Calculated properties

B3LYP run on Cu₂Cs₃I₅ (#62) finished: length of lattice vector a = 10.753 angstrom, unit cell dimension b = 12.004 angstrom, c-axis length = 15.304 angstrom [measured: a = 10.174, b = 11.653, c = 14.362 Å (diffraction, on the paper's own axes)]
optB86b-vdW run on Eu₂O₆S (#15) finished: length of lattice vector a = 13.654 angstrom, unit cell dimension b = 4.222 angstrom, c-axis length = 8.187 angstrom, lattice parameter β = 107.84 degrees
vdW-DF2 run on Ag₂Gd (#139) finished: length of lattice vector a = 3.946 angstrom, c-axis length = 9.572 angstrom [measured: a = 3.728, c = 9.296 Å (MoSi2 type, X-ray diffraction)]
LDA run on half-Heusler NiTiSb finished: length of lattice vector a = 5.816 angstrom [measured: a = 5.878 Å (diffraction)]
r2SCAN0 run on pyrite-type OsTe₂ finished: length of lattice vector a = 6.389 angstrom [measured: a = 6.382 Å (pyrite type)]
PBE run on PdTe2 (P-3m1) finished: length of lattice vector a = 4.101 angstrom, c-axis length = 5.205 angstrom [measured: a = 4.03, c = 5.12 Å]
revTPSS run on NaH₃Se₂O₆ (#14) finished: length of lattice vector a = 5.891 angstrom, unit cell dimension b = 5.070 angstrom, c-axis length = 11.641 angstrom, lattice parameter β = 117.66 degrees
SCAN run on Pb₂VO₈Se₂Cl (#4) finished: length of lattice vector a = 8.375 angstrom, unit cell dimension b = 5.284 angstrom, c-axis length = 10.722 angstrom, lattice parameter β = 111.99 degrees [measured: a = 8.333, b = 5.317, c = 10.71 Å (single crystal, 293 K, single-crystal X-ray diffraction, on the paper's own axes)]
LDA run on VAg₂I₃O₁₁ (#61) finished: length of lattice vector a = 6.935 angstrom, unit cell dimension b = 33.260 angstrom, c-axis length = 7.634 angstrom
r2SCAN+D4 run on rock-salt BaTe finished: length of lattice vector a = 7.036 angstrom [measured: a = 6.986 Å (NaCl type)]
revPBE+D3 run on skutterudite RhAs₃ finished: length of lattice vector a = 8.427 angstrom [measured: a = 8.445 Å (skutterudite)]
r2SCAN run on Na₂Zn₃Se₄O₁₂ (#15) finished: length of lattice vector a = 12.209 angstrom, unit cell dimension b = 6.704 angstrom, c-axis length = 14.573 angstrom, lattice parameter β = 90.20 degrees
r2SCANh run on SnCdTl₂Se₄ (#121) finished: length of lattice vector a = 8.155 angstrom, c-axis length = 6.930 angstrom [measured: a = 8.049, c = 6.857 Å (polycrystal, powder X-ray diffraction)]
r2SCAN0 run on orthorhombic Cs₂SO₄ finished: length of lattice vector a = 8.239 angstrom, unit cell dimension b = 6.236 angstrom, c-axis length = 10.926 angstrom [measured: a = 6.26 Å (oP28, on the paper's own axes)]
SCAN run on chalcopyrite AlAgS₂ finished: length of lattice vector a = 5.703 angstrom, c-axis length = 10.351 angstrom [measured: a = 5.707, c = 10.28 Å (chalcopyrite, 298 K)]
AM05 run on clinopyroxene MgCaSi₂O₆ finished: length of lattice vector a = 9.817 angstrom, unit cell dimension b = 8.944 angstrom, c-axis length = 5.291 angstrom, lattice parameter β = 106.44 degrees [measured: a = 9.747, b = 8.932, c = 5.249 Å (powder XRD, on the paper's own axes)]